{"formula": "Al3 La3 Si2 Zn1", "sg": "P-62m, #189", "case": "(10-10) face, 6.2 Å thick film", "xc": "r2SCAN meta-GGA", "mean distance to the nearest neighbour [Å]": 2.777, "distance between the film's outermost nuclei [Å]": 5.240, "shortest distance between two atoms [Å]": 2.587}
{"formula": "Cu2 Ni3 Pd3 Pt4", "sg": "I4/mmm, #139", "xc": "r2SCAN meta-GGA", "remark": "doubtful", "energy of mixing from Pt2Pd3Cu and Pt2Ni3Cu in the P4/mmm structure [meV/atom]": 15.23}
{"formula": "Co3 Hf1 Zr2", "sg": "P-3m1, #164", "case": "(10-10) face, 3.8 Å thick film", "xc": "HISS", "remark": "doubtful", "net moment [μB per atom]": 0.4}
{"formula": "Fe1 Nb2 Pt1 Sn2", "sg": "I-42d, #122", "xc": "evGW@r2SCAN", "calculated band gap [eV]": 0.3}
{"formula": "Bi1 Cu1 F2 S1", "sg": "Cmcm, #63", "case": "(100) face, 5.8 Å thick film", "xc": "HSE06 hybrid DFT", "calculated smallest direct gap [eV]": 3.410}
{"formula": "wolframite-type NiMoO4", "sg": "P2/c, #13", "xc": "DFT-LDA", "remark": "not the ground state", "calculated gap between filled and empty levels [eV]": 0.117}
{"formula": "ZnV2O6", "sg": "Amm2", "case": "neutral He interstitial, 36-atom cell", "expt.": "undoped ZnV2O6 (C2/m): band gap 2.09 eV (powder, diffuse reflectance)", "xc": "optB86b-vdW", "calculated widest gap near the Fermi level [eV]": 1.526, "calculated gap between filled and empty levels [eV]": 1.526}
{"formula": "Ir1 O3 Sr2", "sg": "Immm, #71", "case": "(100) face, 5.5 Å thick film", "xc": "vdW-DF-cx", "surface energy [J/m²]": 1.8}
{"formula": "Cu4Al2InBS8", "sg": "C2", "xc": "r2SCAN meta-GGA", "volume [Å³ per atom]": 18}
{"formula": "YAl3O6", "sg": "C2/c", "case": "(001) surface, 10.2 Å film", "xc": "HSE12s", "electron affinity [eV]": 1.9}
{"formula": "Ba1 Mo1 Ni1 O6 Sr1", "sg": "F-43m, #216", "xc": "DFT (PBEsol)", "largest spin moment on one atom [μB]": 1.560}
{"formula": "Bi1 In1", "sg": "P4/nmm, #129", "case": "point defect Si_Bi, 6.25% Si substitution", "xc": "HSE06 hybrid DFT", "density of states within about 0.4 eV of the Fermi level [states/eV per atom]": 0.276}
{"formula": "Pb3Cd3S4Se2", "sg": "Cm", "case": "In substituting for Cd (next to 4 S), 1 in 9", "xc": "HSE06 hybrid DFT", "remark": "doubtful: it includes the strain energy of another functional's geometry", "substitution energy [eV]": 0.9}
{"formula": "Cs1 F6 Rb2 Sc1", "sg": "Fm-3m, #225", "xc": "rSCAN", "remark": "doubtful: it includes the strain energy of another functional's geometry", "energy of formation [eV per atom]": -3.5}
{"formula": "Al8 As1 Sb7", "sg": "P3m1, #156", "case": "point defect Sn_Sb (site 2 of 7), 1-in-21 replacement", "xc": "r2SCAN-L", "remark": "doubtful: it includes the strain energy of another functional's geometry", "substitution energy [eV]": 1.3}
{"formula": "Bi2 S2 Se1", "sg": "Immm, #71", "case": "(100) face, 12.2 Å thick film", "xc": "revTPSS", "ionization potential [eV]": 5.3}
{"formula": "Hg1 Se1 Sn1", "sg": "P3m1, #156", "case": "(11-20) face, 6.2 Å thick film", "xc": "DFT-LDA", "ionization potential [eV]": 5.0}
{"formula": "As4 Ga1 In3", "sg": "P-4m2, #115", "case": "point defect Ge_In (site 3 of 3), 1-in-12 replacement", "xc": "r2SCAN+D3(BJ)", "remark": "doubtful: it includes the strain energy of another functional's geometry", "substitution energy [eV]": 1.3}
{"formula": "Ba1 Pd1 Sn3", "sg": "I4mm, #107", "case": "(100) face, 7.3 Å thick film", "xc": "r2SCAN meta-GGA", "surface energy [J/m²]": 0.6}
{"formula": "Cd2 S3 Te1 Zn2", "sg": "Pm, #6", "case": "neutral point defect Zn_Cd (next to 3 S and 1 Te), 32 atoms per supercell", "xc": "HSE06 hybrid DFT", "calculated widest gap near the Fermi level [eV]": 1.653, "calculated gap between filled and empty levels [eV]": 1.653}
{"formula": "In2 Rb2 S3 Se1", "sg": "Pm, #6", "xc": "HSE06 hybrid DFT", "energy of formation [eV per atom]": -0.9}
{"formula": "AgCuAl6", "sg": "Fm-3m", "case": "Co substituting for Cu, 1 in 4", "xc": "N12", "density of states within about 0.4 eV of the Fermi level [states/eV per atom]": 0.396}
{"formula": "Nb1 Ru5 Si4", "sg": "P4/mmm, #123", "case": "(110) face, 8.2 Å thick film", "xc": "HSE06 hybrid DFT", "density of states within about 0.2 eV of the Fermi level [states/eV per atom]": 0.313}
{"formula": "Cu1 Rb1 Te3", "sg": "C2/c, #15", "case": "point defect Zn_Cu, 1-in-6 replacement", "xc": "DFT (PBEsol)", "remark": "doubtful", "density of states within about 0.4 eV of the Fermi level [states/eV per atom]": 0.378}
{"formula": "Cd1 Na2 S4 Sn1", "sg": "I-4, #82", "case": "(100) face, 16.1 Å thick film", "xc": "r2SCAN meta-GGA", "calculated smallest direct gap [eV]": 2.321}
{"formula": "F6 Ga1 K2 Tl1", "sg": "R-3, #148", "case": "point defect H_F, 1-in-18 replacement", "xc": "TPSSh", "calculated widest gap near the Fermi level [eV]": 5.207, "calculated gap between filled and empty levels [eV]": 5.207}
{"formula": "Ag1 As2 Li1 Ra1", "sg": "F222, #22", "xc": "LAK", "density of states within about 0.4 eV of the Fermi level [states/eV per atom]": 0.117}
{"formula": "F7 In3 Se1", "case": "point defect Br_F (site 1 of 3) in a sheet, 1-in-21 replacement", "xc": "r2SCAN+rVV10", "remark": "doubtful", "electron affinity [eV]": 4.2}
{"formula": "Pt3S2Se2Te2", "sg": "P3m1", "case": "As substituting for S (site 2 of 2), 1 in 8", "xc": "r2SCAN+SOC", "density of states within about 0.4 eV of the Fermi level [states/eV per atom]": 0.258}
{"formula": "Ta1 W4", "sg": "I4/m, #87", "case": "(100) face, 10.7 Å thick film", "xc": "r2SCAN meta-GGA", "density of states within about 0.2 eV of the Fermi level [states/eV per atom]": 0.711}
{"formula": "Ge2 Nb5 Sn1", "sg": "Fmmm, #69", "case": "neutral point defect Sn_i, vs. pure elements, 32 atoms/cell", "xc": "BEEF-vdW", "remark": "doubtful: it includes the strain energy of another functional's geometry", "defect formation energy [eV]": 5.5}
{"formula": "Rh3 W1", "sg": "P6_3/mmc, #194", "case": "point defect Cu_W, 1-in-6 replacement", "xc": "vdW-DF2", "remark": "doubtful: it includes the strain energy of another functional's geometry", "substitution energy [eV]": 0.9}